Computed values

crystal; space group; experimental value; theory; cell volume per atom [Å^3/atom]
La3Re2O10; #12; volume = 13.31 Å³/atom (diffraction); DFT (r2SCAN); 13.3